Simulation summary

| compound | symmetry | case | expt. | theory | result |
|---|---|---|---|---|---|
| cubic ScN | - | biaxially strained by +4.5% in the (001) plane | unstrained ScN (Fm-3m): volume = 11.39 Å³/atom (diffraction) | DFT (PBE) | atomic volume 12.3 Å^3/atom |
| CsBSe$_{3}$ | P2$_{1}$/c | under uniaxial strain of -3% in the [010] direction | CsBSe3 (P21/c): a = 7.57, b = 12.791, c = 6.171 Å (X-ray diffraction, on the paper's own axes) | DFT (PBEsol) | cell parameter a 7.624 angstrom; cell length b 12.30 angstrom; lattice parameter c 6.187 angstrom; ρ 4.505 g/cm3; mean nearest-neighbour distance 2.357 angstrom; distance from cesium to the closest atom in its first coordination shell 3.583 angstrom |